Simulation summary

DFT-PBEsol predicts that ordered Zr0.5Ti0.5O2 (space group I41md) (remark: doubtful: two programs disagree under PBEsol) has an ε(0) of 355.9. In experiments on Zr0.5Ti0.5O2 (Pbcn), the static permittivity is 42 (microwave range). r²SCAN+SOC gives thallium vanadium sulfide (space group I-43m) a cell volume per atom of 27.1 Å³ per atom. Experiment gives it a volume of 26.41 Å³/atom (diffraction).